Benchmark for K2Cu3P4O12F4 (P21/c)

Volume: measured: 12.69 Å³/atom (120 K, diffraction) | calculated: r2SCAN 12.79 Å³/atom; r2SCAN+U 12.79 Å³/atom